DFT results

PdRb2Se2 in Immm, orthorhombic
functional: LDA
theoretical electronic band gap: 0.8 eV

TlGa2AlAs4 in I-42m
functional: revM06
theoretical electronic band gap: 2.4 eV

CuKNa4O2Se in P4/mmm, tetragonal
functional: HSE06
theoretical electronic band gap: 2.8 eV

HfSSe3Ti in P3m1, trigonal
functional: LDA (VWN)
theoretical electronic band gap: 0.0 eV

F2LaLuSe2 in Amm2, orthorhombic
functional: rev-vdW-DF2
theoretical electronic band gap: 2.4 eV

Ca3GeO8Sr3 in C2/m, monoclinic, (001)-plane biaxial strain: -3%
functional: PBEsol
theoretical electronic band gap: 2.0 eV

β-BeO, uniaxially strained by -1% along [110]
functional: r2SCAN
theoretical electronic band gap: 8.1 eV
expt.: unstrained BeO (P63mc): band gap = 10.59 eV (ground-state structure, not zinc-blende; at Γ)

Al2B3N5 in I-4m2, tetragonal, external pressure of 2.5 GPa
functional: PBEsol
theoretical electronic band gap: 2.3 eV

Cr3Si-type Nb3Rh, (111)-plane biaxial strain: -2%
functional: HSE06
theoretical electronic band gap: 0.0 eV
expt.: unstrained Nb3Rh (Pm-3n): band gap = 0 eV (a metal, no gap)

AgAlMg2S4 in I-42m, tetragonal
functional: WC
theoretical electronic band gap: 2.4 eV

OsSb2 in Pnnm
functional: HSE06
theoretical electronic band gap: 0.9 eV
expt.: band gap = 0.21 eV (powder, 298 K, diffuse reflectance)

BaBiO2I in I4mm
functional: PBEsol
theoretical electronic band gap: 2.0 eV

B1 AlN, (110)-plane biaxial strain: -1%
functional: LDA
theoretical electronic band gap: 4.5 eV
expt.: unstrained AlN (2H, P63mc): band gap = 6.2 eV (direct)

As2Cu3W in P-4m2, tetragonal, cell parameters taken from CrCu3As2
functional: r2SCAN
theoretical electronic band gap: 0.0 eV

BCTaV in P-6m2, hexagonal, cell parameters taken from VTaCN
functional: HSE06
theoretical electronic band gap: 0.0 eV

NbSiV in P4/nmm, tetragonal
functional: HSE12
theoretical electronic band gap: 0.0 eV